Simulation summary

Calculations on CdGe$_2$Sn$_3$Se$_6$ (C2/m) with DFT-r2SCAN yield a volume of 25 Å³/atom. With N12, we obtain for MgZnSi2Sb2P2 (C2) a volume of 23 Å³/atom. Calculations on HfMo$_3$C$_4$ (Cmmm) with r²SCAN+D3(BJ) yield a volume of 11 Å³/atom. Calculations on ScHf$_3$Ti$_2$ (Amm2) with DFT-PBEsol yield a volume of 20 Å³/atom. With optB86b-vdW, we obtain for NaMgPO4 (I-4) (at 20 GPa) a volume of 11 Å³/atom. Measurements on NaMgPO4 (P212121) at ambient pressure find a volume of 10.93 Å³/atom (293 K, diffraction). Calculations on Ca2Ir3Si (R-3m) with DFT-r2SCAN yield a volume of 17 Å³/atom. With optB88-vdW, we obtain for beta-cristobalite SiO2 (I-42d) (-1% uniaxial strain along [110]) a volume of 13 Å³/atom. In experiments on unstrained SiO2 (P3221), the volume is 12.56 Å³/atom (diffraction). Calculations on Sn4SSeTe2 (R-3m) with DFT-PBEsol yield a volume of 28 Å³/atom.